We ran r2SCAN+D3(BJ) on TaWS₂Se₂ (space group P3m1) (+1% biaxial strain in the (0001) plane) (remark: without LO-TO splitting) and found that its ω_max(Γ) is 405 cm⁻¹.

When CaCuIn₂ (space group Cmcm) (at 0.5 GPa) is calculated with r2SCAN meta-GGA, the mean density of states in a window of roughly ±0.2 eV centred on E_F is 0.279 states/eV per atom.

We ran DFT (PBEsol) on CaMgSe2 (space group R-3m) and found that its elastic Debye temperature θ_D is 347.2 K.

We ran bond-order (force field) on zinc-blende CdTe (space group F-43m) (+2% biaxial strain in the (110) plane) and found that its elastic strain energy is 5.464 meV/atom and its average in-plane stress (tensile positive) is 1.272 GPa.

When Hg₃BeSe₂Te₂ (space group Pmm2) is calculated with HSE06 hybrid DFT, the calculated E_g^dir is 0.589 eV.

We ran r2SCAN meta-GGA on Rb₂TeO₄ (space group I4̄2m) and found that its effective mass of electrons is 0.75 mₑ.

When SrCa₃Te₂S₂ (space group Cmmm) (-0.75% biaxial strain in the (001) plane) is calculated with DFT (PBEsol) (remark: without LO-TO splitting), the ω_max(Γ) is 267 cm⁻¹.

As measured, unstrained Sb2O3 (Pccn) has a highest zone-centre phonon of 683 cm⁻¹ (by Raman scattering). We ran PET-OMat-S+D3(BJ) (machine-learned potential) on Sb₂O₃ (space group P2₁/c) (-2.4% biaxial strain in the (010) plane) (remark: without LO-TO splitting) and found that its ω_max(Γ) is 616 cm⁻¹.

We ran DFT (PBEsol) on Pd₂Cu₂InSn (space group I4mm) (+1.6% biaxial strain in the (110) plane) (remark: without LO-TO splitting) and found that its ω_max(Γ) is 207 cm⁻¹.

When LaPd₄Al₃ (space group R3̄m) is calculated with SG4 (remark: without LO-TO splitting), the ω_max(Γ) is 342 cm⁻¹.

As measured, NiSi2 (Fm-3m) has a resistivity of 50 μΩ cm (approximate). When NiSi₂ (space group I4/mcm) is calculated with DFT (PBEsol), the electrical resistivity at 300 K is 13.8 micro-ohm cm.

We ran r2SCAN meta-GGA on B₇P₂As₃Sb₂ (space group R3m) (+3.6% biaxial strain in the (11-20) plane) and found that its average volume per atom is 15.3 Å3/atom.

When Cd5SSe3Te (space group R3m) is calculated with HSE06 hybrid DFT, the average volume per atom is 29.4 Å3/atom.

When MnAl2 (space group P4/mmm) is calculated with HSE06 hybrid DFT, the net magnetization is 1.00 μB/atom.

We ran DFT (PBEsol) on TaMoPtNi (space group Pmmm) and found that its bulk elastic modulus is 264 GPa.

We ran r2SCAN meta-GGA on Ca₃AlO (space group Pm3̄m) (+0.5% uniaxial strain along [110]) (remark: doubtful: the k-mesh, or the interpolation on it, may be too coarse) and found that its density is 2.407 g/cm³, its shortest O nearest-neighbour distance is 2.406 Å, its maximum first-shell bond length around oxygen is 2.419 Å and its mean lateral strain ε_lat is -0.107 %.

When CsZnAlF₆ (space group P312) is calculated with r2SCAN+SOC, the average volume per atom is 16.9 Å3/atom.

We ran DFT (PBEsol) on BaO₄IBr (space group Aea2) and found that its effective mass of electrons is 0.64 mₑ.

We ran PBEsol+D3(BJ) on CsMg₄P₂As (space group P4/mmm) and found that its calculated E_g^dir is 1.127 eV.

We ran DFT (PBEsol) on GeSiC2 (space group R3m) and found that its average volume per atom is 11.5 Å3/atom.

When BaPbCdO₂Br₂ (space group Cm) is calculated with r2SCAN+rVV10, the average volume per atom is 24.1 Å3/atom.

When V2CuPd5 (space group I4/mmm) is calculated with SevenNet-0 (machine-learned potential), the average volume per atom is 14.5 Å3/atom.

We ran r2SCAN meta-GGA on TaNbNi4Al6 (space group I4/mmm) and found that its lowest zone-centre optic mode frequency (negative when imaginary) is 116.5 cm⁻¹.

When Lu2HfN3 (space group P-3m1) is calculated with HSE06 hybrid DFT, the mean density of states in a window of roughly ±0.2 eV centred on E_F is 0.143 states/eV per atom, the shear modulus (VRH average) is 170.3 GPa, the E_VRH is 405.1 GPa, the C11 is 441.4 GPa, the C12 is 104.7 GPa and the C13 is 107.3 GPa.

We ran r2SCAN0 on GeSi₃ (space group Cmcm) and found that its calculated band-gap energy is 1.82 eV.

When Al₅P₂SbAs₂ (space group C2) is calculated with r2SCAN meta-GGA (remark: doubtful), the effective mass of electrons is 0.32 mₑ.

When Ta₂FeCoPt₄ (space group Cmmm) is calculated with EAM (force field), the bulk elastic modulus is 227 GPa.

When LuInP₂O₈ (space group I4̄m2) is calculated with DFT (PBEsol), the shear modulus (VRH average) is 67.12 GPa, the E_VRH is 175.6 GPa, the maximum phonon frequency at Γ (simulation cell) is 1042 cm⁻¹, the E_mix (ref. LuPO₄ and InPO₄, both I41/amd) is 0.417 meV/atom, the Voigt-Reuss-Hill Poisson ratio ν_VRH is 0.308 and the longitudinal sound velocity v_l (polycrystalline) is 6.409 km/s.

We ran r2SCANh on NaFeO₃ (space group R3̄) and found that its net magnetization is 0.00 μB/atom.

When Pb₆SnSe₇ (space group I4/mmm) is calculated with r2SCAN meta-GGA, the directionally averaged hole effective mass (harmonic mean) is 0.146 mₑ.

We ran r2SCAN-L on Ca₂PtGaO₆ (space group R3̄) (at 4 GPa) and found that its mean density of states in a window of roughly ±0.2 eV centred on E_F is 0.529 states/eV per atom.

When Y2Ga3Al3 (space group Pmmm) is calculated with HSE06 hybrid DFT, the average volume per atom is 19.1 Å3/atom.